Q: What does HSE06 give for a strontium-for-potassium substitution in monoclinic KAuS3 (space group C2/c, monoclinic) (1 of 6 replaced) (remark: doubtful: a missing or small moment may come from starting with too little spin, or none)?
A: The calculated widest gap near the Fermi level is 1.503 eV and the calculated gap between filled and empty levels is 0.000 eV.

Task: estimate the BEEF-vdW result for tetragonal MgPb2S2Se (space group I4/mmm, tetragonal).
Answer: calculated widest gap near the Fermi level 1.107 eV and calculated gap between filled and empty levels 1.107 eV

Q: What does HSE06 give for palmierite-type strontium orthovanadate?
A: The calculated widest gap near the Fermi level is 5.404 eV and the calculated gap between filled and empty levels is 5.404 eV.
As measured, it has a band gap of 3.45 eV (powder, 295 K, UV-visible diffuse reflectance).

Q: What does HSE06 give for neutral interstitial hydrogen in orthorhombic silicon (space group P2221, orthorhombic) (calculated in a cell of 72 atoms)?
A: The calculated widest gap near the Fermi level is 0.648 eV, the calculated gap between filled and empty levels is 0.648 eV, the net spin moment of the cell is 1 μB and the largest spin moment on one atom is 0.164 μB.
As measured, undoped Si (adamantine, Fd-3m) has a band gap of 1.12 eV (300 K).

Task: estimate the Hartree-Fock result for a germanium-for-carbon substitution (site 1 of 3) in monoclinic boron carbide (space group Cm, monoclinic) (1 of 12 replaced) (remark: doubtful: the cell isn't fully relaxed).
Answer: calculated widest gap near the Fermi level 9.556 eV and calculated gap between filled and empty levels 9.556 eV
As measured, undoped B4C (rhombohedral, R-3m) has a band gap of 2.1 eV (298 K, listed as direct).

Q: What does HSE06 give for a bismuth-for-cadmium substitution (next to 4 S) in monoclinic Cd2Zn4S5Se (space group Pm, monoclinic) (1 of 4 replaced)?
A: The calculated widest gap near the Fermi level is 0.938 eV, the calculated gap between filled and empty levels is 0.417 eV, the net spin moment of the cell is 1 μB and the largest spin moment on one atom is 0.289 μB.

Q: What does HSE06 give for monoclinic MgMnBi2S4Br2 (space group C2/m, monoclinic) (remark: not the ground state)?
A: The calculated widest gap near the Fermi level is 2.380 eV, the calculated gap between filled and empty levels is 2.380 eV and the largest spin moment on one atom is 4.566 μB.

Task: estimate the vdW-DF-C09 result for a mercury-for-zinc substitution (site 1 of 3) in monoclinic MgZn3S4 (space group Cm, monoclinic) (1 of 12 replaced).
Answer: calculated widest gap near the Fermi level 2.113 eV and calculated gap between filled and empty levels 2.113 eV
In experiments on Zn0.75Mg0.25S (alloy, P63mc), the band gap is 3.95 eV (film, 300 K, optical transmission).

Task: estimate the HISS result for a neutral sulfur-site vacancy in orthorhombic lithium sulphate (space group Cmcm, orthorhombic) (calculated in a cell of 42 atoms).
Answer: calculated widest gap near the Fermi level 6.710 eV and calculated gap between filled and empty levels 6.710 eV

Task: estimate the DSH result for monoclinic Al8As7Sb (space group Cm, monoclinic).
Answer: calculated widest gap near the Fermi level 1.732 eV and calculated gap between filled and empty levels 1.732 eV

Q: What does HSE06 give for Pb substituting for Ag in NaAgIn2Te4 (space group I-4) (1 in 4)?
A: The calculated widest gap near the Fermi level is 1.083 eV and the calculated gap between filled and empty levels is 0.000 eV.

Q: What does HSE06 give for Bi substituting for Te in CsAgCdTe2 (space group I-4m2) (25% Bi)?
A: The calculated widest gap near the Fermi level is 1.046 eV and the calculated gap between filled and empty levels is 0.000 eV.

Task: estimate the r2SCAN result for a neutral sulfur-site vacancy in tetragonal Ag2CdGeS4 (space group I-42m, tetragonal) (calculated in a cell of 32 atoms).
Answer: calculated widest gap near the Fermi level 1.128 eV and calculated gap between filled and empty levels 1.128 eV
In experiments on undoped Ag2CdGeS4 (orthorhombic), the band gap is 2.32 eV.

Task: estimate the PBE0@PBE result for S substituting for Se in a sheet of GaSe (1 in 18).
Answer: calculated widest gap near the Fermi level 3.537 eV and calculated gap between filled and empty levels 3.537 eV

Q: What does PBEsol give for a neutral arsenic-site vacancy in orthorhombic Rb2GeAs2 (space group Ibam, orthorhombic) (calculated in a cell of 30 atoms) (remark: doubtful)?
A: The calculated widest gap near the Fermi level is 0.492 eV.

Task: estimate the HSE06 result for a potassium-for-bismuth substitution (site 2 of 2) in rhombohedral barium bismuthate (1 of 8 replaced).
Answer: calculated widest gap near the Fermi level 0.836 eV and calculated gap between filled and empty levels 0.000 eV

Task: estimate the HSE06 result for neutral antisite indium on the aluminum sublattice (site 3 of 3) in rhombohedral InAl5As6 (space group R3, rhombohedral) (calculated in a cell of 24 atoms).
Answer: calculated widest gap near the Fermi level 2.123 eV and calculated gap between filled and empty levels 2.123 eV

Task: estimate the PBE0 result for a neutral oxygen-site vacancy (site 4 of 4) in monoclinic WTiO4 (space group P21, monoclinic) (calculated in a cell of 24 atoms).
Answer: calculated widest gap near the Fermi level 1.196 eV and calculated gap between filled and empty levels 1.196 eV

Task: estimate the HSE06+D3(BJ) result for an arsenic-for-selenium substitution (site 1 of 3) in orthorhombic In4Se3S (space group Imm2, orthorhombic) (1 of 12 replaced).
Answer: calculated widest gap near the Fermi level 0.808 eV and calculated gap between filled and empty levels 0.000 eV

Task: estimate the LDA result for a neutral native potassium interstitial in monoclinic KGeF2Cl (space group P21/m, monoclinic) (calculated in a cell of 40 atoms).
Answer: calculated widest gap near the Fermi level 3.063 eV and calculated gap between filled and empty levels 0.000 eV

Task: estimate the HSE06 result for RbLiMoO4 (space group Cc).
Answer: calculated widest gap near the Fermi level 6.252 eV and calculated gap between filled and empty levels 6.252 eV

Task: estimate the r2SCANh result for monoclinic barium indate (space group C2/c, monoclinic).
Answer: calculated widest gap near the Fermi level 1.994 eV and calculated gap between filled and empty levels 1.994 eV
In the lab, Ba2In2O5 (Ima2) shows an optical gap of 2.94 eV (at an unstated temperature, by diffuse reflectance spectroscopy, on a polycrystal).

Q: What does HSE06 give for a copper-for-indium substitution in wurtzite indium(III) arsenide (1 of 18 replaced)?
A: The calculated widest gap near the Fermi level is 0.305 eV and the calculated gap between filled and empty levels is 0.000 eV.
Measurements on InAs (wurtzite, P63mc) find a band gap of 0.48 eV (nanostructure, 10 K, polarized photocurrent spectroscopy).

Task: estimate the MS1 result for an indium-for-mercury substitution in rhombohedral SrHgO2 (space group R-3m, rhombohedral) (1 of 7 replaced).
Answer: calculated widest gap near the Fermi level 1.487 eV and calculated gap between filled and empty levels 0.422 eV